Computed values

formula, symmetry, system, method, remark, result, measured
alpha-CsSO2F, -, under biaxial strain of -2% in the (001) plane, GGA-PBEsol, -, direction-averaged hole mass m_h (harmonic mean) 8.222 m_e; strain-induced change in total energy 1.548 meV atom⁻¹; average in-plane stress (tensile positive) -0.489 GPa, -
Ba2ZrGeO6, Amm2, in the unit cell of Pb2ZrGeO6, GGA-PBEsol, -, effective mass of electrons 0.40 m_e, -
RhCo4, R-3m, +0.5% uniaxial strain along [0001], GGA-PBEsol, -, cell volume per atom 11.3 Å^3/atom, -
vanadium platinum silicide VPtSi, F-43m, -, GGA-PBEsol, -, density of states within about 0.2 eV of the Fermi energy 0.820 states/eV per atom; Fermi velocity averaged over the Fermi surface 1.622 10⁵ m/s; spin polarization near E_F 99.00 %; maximum site-projected spin moment 0.992 μB, -
Fe2PdMn intermetallic, P3m1, under biaxial strain of +2% in the (0001) plane, GGA-PBEsol, not the ground state; doubtful, length of lattice vector a 2.612 Å; cell length c 8.053 Å; D_calc 9.531 g/cm^3; mean nearest-neighbour distance 2.440 Å; shortest Mn–neighbor distance in the first coordination shell 2.346 Å; longest Mn bond length in the first coordination shell 2.623 Å, -
gallium aluminum arsenide GaAl4As5, Cm, -, GFN1-xTB (tight binding), -, cell volume per atom 22.1 Å^3/atom, -
Al2CTe, R3m, -3% uniaxial strain along [1-100], GGA-PBEsol, -, cell volume per atom 18.6 Å^3/atom, -
lead zirconium oxide Pb3Zr2O7, I4/mmm, -, WC, doubtful: it includes the strain energy of another functional's geometry, ΔH_f -2.22 eV/atom, -
Ba2ZrPbO6, Fm-3m, -, GGA-PBEsol, -, calculated E_g (direct) 2.406 eV, -
LiOH, P4/nmm, under biaxial strain of -2% in the (001) plane, DFT-LDA, -, cell volume per atom 7.8 Å^3/atom, unstrained LiOH (P4/nmm): volume = 9.08 Å³/atom (diffraction)
lead thallium niobium oxide Pb2TlNbO6, Amm2, -, GGA-PBEsol, -, ΔH_f -1.56 eV/atom, -
lanthanum bismuth aluminum oxide La3BiAl2O9, P4/mmm, -, r2SCAN meta-GGA, doubtful, density of states within about 0.4 eV of the Fermi energy 0.348 states/eV per atom, -